rhombohedral lanthanum iron oxide (space group #167), ferromagnetic configuration / GGA-PBE / DOS within ~0.2 eV of EF 0.501 states/eV per atom / spin polarization near the Fermi level -64.77 % / highest spin moment of any atom 2.520 Bohr magnetons [experiment: LaFeO3 (Pnma): ordered moment = 4.4 μB (for Fe, 110 K, neutron powder diffraction)]
orthorhombic NbMo (space group #65), under 8 GPa / r²SCAN / DOS within ~0.2 eV of EF 0.577 states/eV per atom / average band velocity magnitude at EF 8.127 10⁵ m/s
trigonal TiMoS2Se2 (space group #156) / optB88-vdW / theoretical band-gap energy 0.0 eV
monoclinic GeSi3O8 (space group #5), biaxial ε∥ = +1.6%, (001) plane / GGA-PBEsol / atomic volume 15 Å^3/atom
rhombohedral W6Mo (space group #148) / r²SCAN / atomic volume 16 Å^3/atom
tetragonal MnCo4Ni3 (space group #115), -1% uniaxial deformation along [001] / MEAM (force field) / strain energy per atom 0.542 meV atom⁻¹ / uniaxial stress (tension positive) -1.551 GPa
trigonal TaTiN (space group #157) / LDA / theoretical band-gap energy 0.0 eV
orthorhombic TiCuAl4 (space group #67) / PET-MAD-S 1.6 (machine-learned potential) / atomic volume 16 Å^3/atom
paraelectric lithium metaniobate (space group #167) / rev-vdW-DF2 / theoretical Eg (direct) 2.591 eV [experiment: LiNbO3 (R3c): smallest direct gap = 4.12 eV (optical absorption)]
orthorhombic Mo2Fe (space group #69), ε = +3% along [001], all other strain components zero / vdW-DF-C09 / net spin moment 0.7 μB per atom
monoclinic InB2N2As (space group #8) / GGA-PBEsol / ⟨d⟩ from the As site to its 2 NNs 1.973 Å
trigonal LiPO2 (space group #156) / SevenNet-0+D3(BJ) (machine-learned potential) / E_f -1.6 eV per atom